| formula | symmetry | experimental value | theory | remark | formation energy from the elements [eV/atom] |
|---|---|---|---|---|---|
| NiAsSe | Pmn21 | - | r2SCAN meta-GGA | - | -0.32 |
| TaIr2 | Cmcm, no. 63 | - | PET-OMat-S (machine-learned potential) | - | -0.50 |
| CaMgPtGe2 | I-4m2 | - | PET-OMat-S (machine-learned potential) | - | -0.63 |
| NaAsSe3 | C2/m, no. 12 | - | PET-OMat-S (machine-learned potential) | doubtful: it relaxed to a cell whose proportions differ from the given one's by over 8% | -0.36 |
| NbPt3 | P63/mmc, no. 194 | - | OFR2 | doubtful: it includes the strain energy of another functional's geometry | -0.67 |
| Ta4NbCN4 | P3m1, no. 156 | - | DFT-LDA | doubtful: it includes the strain energy of another functional's geometry | -1.32 |
| BaRh2O6 | P-31m, no. 162 | - | DFT (PBEsol) | - | -1.27 |
| La2AlGa | Amm2, no. 38 | - | r2SCAN meta-GGA | - | -0.56 |
| nickel monoaluminide | P213, no. 198 | NiAl (Pm-3m): formation enthalpy -132.6 kJ/mol (solution calorimetry) | DFT (PBEsol) | - | -0.65 |
| SrMg2AuGa | I4mm, no. 107 | - | DFT (PBEsol) | - | -0.47 |
| AgAl5 | Pmmm, no. 47 | - | PET-OMAD-S (machine-learned potential) | - | -0.01 |
| Ga2S2Te | R3m | - | LAK | doubtful: it includes the strain energy of another functional's geometry | -0.40 |
| Zn2HfO4 | Cmmm, no. 65 | - | DFT-LDA | doubtful: it includes the strain energy of another functional's geometry | -2.59 |
| SrSiSn3 | Fmm2, no. 42 | - | HSE06 hybrid DFT | doubtful: it includes the strain energy of another functional's geometry | -0.11 |
| NbMoIr2Al4 | P-4m2, no. 115 | - | r2SCAN+SOC | - | -0.45 |
| Pt8Ag | I4/mmm, no. 139 | - | r2SCAN meta-GGA | - | 0.01 |
| Fe2CrCSn | P4/mmm, no. 123 | - | HSE06 hybrid DFT | doubtful | 0.16 |
| BaTa2F6 | P-31m | - | MS2 | doubtful: it includes the strain energy of another functional's geometry | -2.52 |
| Sr2Pd2Au2Si3Ge | C2, no. 5 | - | DFT (PBEsol) | - | -0.67 |
| Cs2ScCl5 | P4/mmm, no. 123 | - | r2SCAN+D3(BJ)-ATM+SOC | - | -2.49 |
| Pb4GeSn3 | Amm2, no. 38 | - | DFT-LDA | - | 0.15 |
| Ba2BiSbO6 | R-3 | - | r2SCAN meta-GGA | - | -2.24 |
| PdSi2 | Pnnm, no. 58 | - | r2SCAN+rVV10 | - | -0.19 |
| In2BSb3 | P3m1 | - | r2SCAN meta-GGA | - | 0.21 |